DFT results

Compound, Symmetry, Case, Functional, Remark, Volume per atom [Å3/atom], experiment
Cu2Sn2AsBiSb2, "C2, No. 5", -, LDA, doubtful: it relaxed to a cell whose proportions differ from the given one's by over 8%, 27.4, -
LaPt3Al2, P6/mmm, -, optB88-vdW, -, 18.5, -
B2 YRh, Pm-3m, -, PET-OMAD-S (machine-learned potential), -, 19.3, volume = 19.77 Å³/atom (diffraction)
ZnHfO3, "R3c, No. 161", -, r2SCAN, -, 11.5, -
Hg6SeSTe4, C2, -, r2SCAN, -, 31.1, -
ScAs3Se6, "R3m, No. 160", -, rVV10, -, 24.2, -
B5NAs4, "Imm2, No. 44", -, HSE06, -, 11.9, -
Al3NPAs, "Imm2, No. 44", uniaxial strain ε = -1% along [010], PET-OMat-S (machine-learned potential), -, 17.4, -
NbAs, I41md, +2% biaxial strain in the (110) plane, vdW-DF3-opt2, -, 18.0, unstrained NbAs (I41md): volume = 17.39 Å³/atom (diffraction)
Mo2P3, P-6m2, +1.5% biaxial strain in the (0001) plane, PBEsol, -, 15.5, -
HfTiSn, I4mm, -, OFR2, -, 19.6, -
Pt4PdAu, "P2/m, No. 10", -, HSE06, -, 15.5, -
Zr2GaO, "Cm, No. 8", -, HSE06, -, 15.8, -
LiHg2TlTe2Se2, "C2, No. 5", -, GAM, -, 34.8, -
Ta3SnPb2Se6, "P-62m, No. 189", -, PET-MAD-S 1.6 (machine-learned potential), -, 24.5, -
CuAu2InSb2, "P-4m2, No. 115", -, PET-OMat-S (machine-learned potential), -, 23.5, -